First-principles data

compound, space group, expt., functional, remark, result
Cu4 Ge2 Sc3 Si2, Immm, -, r2SCAN, "metallic, and in good metals electrons carry most of the heat", "electronic heat conductivity λ_e at room temperature by the Wiedemann–Franz–Lorenz law 46 W/(m·K); ratio of bulk to shear moduli (K/G) 1.47; longitudinal acoustic velocity 6.36 km s⁻¹; transverse acoustic velocity 3.80 km s⁻¹; Debye velocity 4.21 km s⁻¹; Debye temp. 505 K; κ_ph,min 1.3 W/(m·K)"
In3 Sn1 Sr2, Cm, -, r2SCAN, "metallic, and in good metals electrons carry most of the heat", "electronic heat conductivity λ_e at room temperature by the Wiedemann–Franz–Lorenz law 9.8 W/(m·K); ratio of bulk to shear moduli (K/G) 1.95; longitudinal acoustic velocity 3.35 km s⁻¹; transverse acoustic velocity 1.85 km s⁻¹; Debye velocity 2.06 km s⁻¹; Debye temp. 197 K; κ_ph,min 0.40 W/(m·K)"
Ba3 Ir4 Sn4, I-43m, -, r2SCAN, "metallic, and in good metals electrons carry most of the heat", "electronic heat conductivity λ_e at room temperature by the Wiedemann–Franz–Lorenz law 9.2 W/(m·K); ratio of bulk to shear moduli (K/G) 2.21; longitudinal acoustic velocity 3.90 km s⁻¹; transverse acoustic velocity 2.07 km s⁻¹; Debye velocity 2.31 km s⁻¹; Debye temp. 234 K; κ_ph,min 0.52 W/(m·K)"
Cd1 Pd5 Se1, P4/mmm, -, r2SCAN, "metallic, and in good metals electrons carry most of the heat", "electronic heat conductivity λ_e at room temperature by the Wiedemann–Franz–Lorenz law 28 W/(m·K); ratio of bulk to shear moduli (K/G) 3.14; longitudinal acoustic velocity 4.45 km s⁻¹; transverse acoustic velocity 2.10 km s⁻¹; Debye velocity 2.37 km s⁻¹; Debye temp. 277 K; κ_ph,min 0.75 W/(m·K)"
MnP-type PdGe, Pnma, "Debye temperature = 299 K (orthorhombic MnP-type, ceramic, calorimetric, low-temperature specific heat fit below 6 K)", r2SCAN, "metallic, and in good metals electrons carry most of the heat", "electronic heat conductivity λ_e at room temperature by the Wiedemann–Franz–Lorenz law 48 W/(m·K); ratio of bulk to shear moduli (K/G) 2.63; longitudinal acoustic velocity 4.73 km s⁻¹; transverse acoustic velocity 2.38 km s⁻¹; Debye velocity 2.66 km s⁻¹; Debye temp. 314 K; κ_ph,min 0.83 W/(m·K)"
Ga1 Mo1 Ta1, I4mm, -, r2SCAN, "metallic, and in good metals electrons carry most of the heat", "electronic heat conductivity λ_e at room temperature by the Wiedemann–Franz–Lorenz law 16 W/(m·K); ratio of bulk to shear moduli (K/G) 1.94; longitudinal acoustic velocity 5.37 km s⁻¹; transverse acoustic velocity 2.97 km s⁻¹; Debye velocity 3.31 km s⁻¹; Debye temp. 390 K; κ_ph,min 0.99 W/(m·K)"
Ni2 Pt1 Si1, I4/mcm, -, r2SCAN, "metallic, and in good metals electrons carry most of the heat", "electronic heat conductivity λ_e at room temperature by the Wiedemann–Franz–Lorenz law 44 W/(m·K); ratio of bulk to shear moduli (K/G) 2.56; longitudinal acoustic velocity 5.45 km s⁻¹; transverse acoustic velocity 2.76 km s⁻¹; Debye velocity 3.10 km s⁻¹; Debye temp. 403 K; κ_ph,min 1.2 W/(m·K)"
Al4 Ga3 Sr1, P4/mmm, -, r2SCAN, "metallic, and in good metals electrons carry most of the heat", "electronic heat conductivity λ_e at room temperature by the Wiedemann–Franz–Lorenz law 40 W/(m·K); ratio of bulk to shear moduli (K/G) 1.47; longitudinal acoustic velocity 5.44 km s⁻¹; transverse acoustic velocity 3.25 km s⁻¹; Debye velocity 3.60 km s⁻¹; Debye temp. 393 K; κ_ph,min 0.90 W/(m·K)"
Si3 Y5, P6_3/mcm, "Debye temperature = 348 K (calorimetric, low-temperature specific heat)", r2SCAN, "metallic, and in good metals electrons carry most of the heat", "electronic heat conductivity λ_e at room temperature by the Wiedemann–Franz–Lorenz law 5.5 W/(m·K); ratio of bulk to shear moduli (K/G) 1.32; longitudinal acoustic velocity 5.83 km s⁻¹; transverse acoustic velocity 3.58 km s⁻¹; Debye velocity 3.95 km s⁻¹; Debye temp. 403 K; κ_ph,min 0.85 W/(m·K)"
WRu3, Pmmn, -, r2SCAN, "metallic, and in good metals electrons carry most of the heat", "electronic heat conductivity λ_e at room temperature by the Wiedemann–Franz–Lorenz law 27 W/(m·K); ratio of bulk to shear moduli (K/G) 1.93; longitudinal acoustic velocity 6.26 km s⁻¹; transverse acoustic velocity 3.47 km s⁻¹; Debye velocity 3.86 km s⁻¹; Debye temp. 476 K; κ_ph,min 1.3 W/(m·K)"
ordered W0.5Mo0.5Rh, Pmm2, -, r2SCAN, "metallic, and in good metals electrons carry most of the heat", "electronic heat conductivity λ_e at room temperature by the Wiedemann–Franz–Lorenz law 56 W/(m·K); ratio of bulk to shear moduli (K/G) 2.05; longitudinal acoustic velocity 5.98 km s⁻¹; transverse acoustic velocity 3.25 km s⁻¹; Debye velocity 3.62 km s⁻¹; Debye temp. 442 K; κ_ph,min 1.2 W/(m·K)"
Ge2 In1 La2, P4/mbm, -, r2SCAN, "metallic, and in good metals electrons carry most of the heat", "electronic heat conductivity λ_e at room temperature by the Wiedemann–Franz–Lorenz law 12 W/(m·K); ratio of bulk to shear moduli (K/G) 1.75; longitudinal acoustic velocity 4.00 km s⁻¹; transverse acoustic velocity 2.28 km s⁻¹; Debye velocity 2.53 km s⁻¹; Debye temp. 253 K; κ_ph,min 0.53 W/(m·K)"
Al4 Ti5 Zn1, P4/mmm, -, r2SCAN, "metallic, and in good metals electrons carry most of the heat", "electronic heat conductivity λ_e at room temperature by the Wiedemann–Franz–Lorenz law 28 W/(m·K); ratio of bulk to shear moduli (K/G) 1.54; longitudinal acoustic velocity 7.20 km s⁻¹; transverse acoustic velocity 4.25 km s⁻¹; Debye velocity 4.71 km s⁻¹; Debye temp. 556 K; κ_ph,min 1.4 W/(m·K)"
Mn1 Pd4, I4/m, -, r2SCAN, "metallic, and in good metals electrons carry most of the heat", "Wiedemann–Franz estimate of the electron thermal conductivity in PBEsol at room temperature 28 W/(m·K); ratio of bulk to shear moduli (K/G) 3.08; longitudinal acoustic velocity 4.71 km s⁻¹; transverse acoustic velocity 2.24 km s⁻¹; Debye velocity 2.52 km s⁻¹; Debye temp. 305 K; κ_ph,min 0.84 W/(m·K)"
Sc6As5S, C2/m, -, r2SCAN, "metallic, and in good metals electrons carry most of the heat", "electronic heat conductivity λ_e at room temperature by the Wiedemann–Franz–Lorenz law 45 W/(m·K); ratio of bulk to shear moduli (K/G) 1.44; longitudinal acoustic velocity 6.22 km s⁻¹; transverse acoustic velocity 3.74 km s⁻¹; Debye velocity 4.13 km s⁻¹; Debye temp. 453 K; κ_ph,min 1.0 W/(m·K)"
Ga2 Mn5 Si1, I4/mmm, -, r2SCAN, "metallic, and in good metals electrons carry most of the heat", "Wiedemann–Franz estimate of the electron thermal conductivity in PBEsol at room temperature 29 W/(m·K); ratio of bulk to shear moduli (K/G) 1.50; longitudinal acoustic velocity 5.80 km s⁻¹; transverse acoustic velocity 3.45 km s⁻¹; Debye velocity 3.82 km s⁻¹; Debye temp. 485 K; κ_ph,min 1.3 W/(m·K)"